Computed values

According to rVV10, Pb2SnI6 (space group P-3m1) (+1.5% biaxial strain in the (0001) plane) has a mean atomic volume of 42.8 A^3/atom.
At the PBE level, rhombohedral PbHgS₂ (space group R3̄m) shows a mean atomic volume of 24.2 A^3/atom.
In experiments on GaSe (P63/mmc), the volume is 24.24 Å³/atom (diffraction). According to PBE+D3(BJ), GaSe (space group Fm-3m) has a mean atomic volume of 20.3 A^3/atom.
At the PBE level, trigonal W₂Mo (space group P3̄m1) (under biaxial strain of -1.5% in the (0001) plane) shows a mean atomic volume of 15.7 A^3/atom.
Measurements on unstrained ZnS (8-layer polytype, P63mc) find a volume of 19.71 Å³/atom (diffraction). According to LDA, 6H-ZnS (space group P63mc) (-3% uniaxial strain along [0001]) has a mean atomic volume of 18.2 A^3/atom.
According to PET-MAD-S 1.6 (machine-learned potential), hexagonal Si₂GeSn (space group P6̄m2) (under biaxial strain of -1.2% in the (0001) plane) has a mean atomic volume of 23.8 A^3/atom.
When SnO2 (P42/mnm) at ambient pressure is measured, the volume is 11.91 Å³/atom (diffraction). According to SevenNet-0+D3(BJ) (machine-learned potential), SnO2 (space group P6222) (at 6 GPa) has a mean atomic volume of 18.9 A^3/atom.
According to LAK, trigonal PtCuAl (space group P3m1) (9 GPa) has a mean atomic volume of 13.7 A^3/atom.
In experiments on GaAs (F-43m), the volume is 22.59 Å³/atom (diffraction). According to PBE, zinc-blende GaAs (space group F-43m) has a mean atomic volume of 24.0 A^3/atom.
At the PBE level, monoclinic Al₄AsSb₃ (space group Cm) (under biaxial strain of +0.75% in the (010) plane) shows a mean atomic volume of 29.1 A^3/atom.
At the AM05+U level, tetragonal WMoO₆ (space group P4/mmm) (16 GPa) shows a mean atomic volume of 12.9 A^3/atom.
According to PBE+D3(BJ), trigonal Ta₂ReMoSe₈ (space group P3m1) has a mean atomic volume of 20.4 A^3/atom.